G0W0 with spin-orbit coupling gives Zn2CdTe3 (space group Cc, no. 9) a theoretical band-gap energy of 2.0 eV.

DFT-HSE06 predicts that Ba3GeI2 (space group C2/m, no. 12) has a theoretical band-gap energy of 0.7 eV.

DFT-HSE06 predicts that dellaite (Ca6Si3O13H2) has a theoretical band-gap energy of 6.3 eV.

DFT-HSE06 predicts that HfAg3F7 (space group Cm, no. 8) has a theoretical band-gap energy of 3.4 eV.

DFT-HSE06 gives VLa3O7 (space group Pnma, no. 62) a theoretical band-gap energy of 3.6 eV.

DFT-r2SCAN gives manganese gallium nitride (space group Pm-3m, no. 221) a theoretical band-gap energy of 0.0 eV.

DFT-HSE06 gives Ta5CuBiAg5Cs12Te20Se4 (space group F222, no. 22) a theoretical band-gap energy of 1.0 eV.

DFT-r2SCAN predicts that Pd5Mg2Si (space group Pbam, no. 55) has a theoretical band-gap energy of 0.0 eV.

DFT-HSE06 gives SrBa2Cs2O4 (space group R-3m, no. 166) a theoretical band-gap energy of 2.6 eV.

DFT-HSE06 gives BeAg24Ca7F48 (space group Cm, no. 8) a theoretical band-gap energy of 0.5 eV.

DFT-PBEsol predicts that full-Heusler TiFe2Si has a theoretical band-gap energy of 0.3 eV. Experiment gives TiFe2Si (full Heusler L2_1, Fm-3m) a band gap of 0.4 eV (film, 300 K, optical absorption).

evGW0 gives Sb4TeSe5 (space group C2/m, no. 12) a theoretical band-gap energy of 0.4 eV.

DFT-HSE06 gives Al3SbTe3 (space group Pna21, no. 33) a theoretical band-gap energy of 2.0 eV.

DD-r2SCANH with spin-orbit coupling predicts that ScInB2O6 (space group R-3, no. 148) has a theoretical band-gap energy of 7.5 eV.

DFT-HSE06 gives In2HgLi2S5 (space group Cm, no. 8) a theoretical band-gap energy of 2.2 eV.

DFT-HSE06 predicts that Sr3AgAsO6 (space group R-3c) has a theoretical band-gap energy of 3.4 eV.

DFT-r2SCAN gives IrNa2N (space group Cmcm, no. 63) a theoretical band-gap energy of 0.1 eV.

G0W0 with spin-orbit coupling predicts that InBrF2 (space group Imma) has a theoretical band-gap energy of 3.1 eV.

HSE06 with spin-orbit coupling gives tetragonal copper cadmium germanium selenide a theoretical band-gap energy of 0.8 eV. In experiments on Cu2CdGeSe4 (I-42m), the band gap is 1.2 eV (α, stannite type).

DFT-HSE06 gives InGaSe2 (space group P63mc) a theoretical band-gap energy of 1.3 eV.

DFT-r2SCAN gives SrBa4O5 (space group I4/m, no. 87) a theoretical band-gap energy of 2.5 eV.

DFT-HSE06 gives SbS2 (space group C2/m) a theoretical band-gap energy of 1.7 eV.

DFT-r2SCAN predicts that Pt5Ag4B (space group Cm) has a theoretical band-gap energy of 0.0 eV.

DFT-HSE06 predicts that SnO5S (space group Pnna, no. 52) has a theoretical band-gap energy of 4.8 eV.

PBE0 gives alpha-LiAlO2 (space group R-3m) a theoretical band-gap energy of 9.2 eV.

DFT-HSE06 gives scandium borate (space group Pnma, no. 62) a theoretical band-gap energy of 6.0 eV.

r2SCAN+rVV10 predicts that Sn2SrO3 (space group Pcca, no. 54) has a theoretical band-gap energy of 2.3 eV.

DD-r2SCANH with spin-orbit coupling predicts that Al4Zn4Mg3Cu5LiSe16 (space group P1, no. 1) has a theoretical band-gap energy of 2.2 eV.

GW (G0W0 from r2SCAN) gives HgMo2Te4 (space group R-3m) (start: r²SCAN) a theoretical band-gap energy of 1.0 eV.

DFT-r2SCAN gives Sc2Ti6TaN9 (space group P-31m) a theoretical band-gap energy of 0.0 eV.

DFT-HSE06 gives SrAg2O4 (space group P42/mmc) a theoretical band-gap energy of 2.4 eV.

DFT-HSE06 gives AlInS3 (space group P31c, no. 159) a theoretical band-gap energy of 2.8 eV.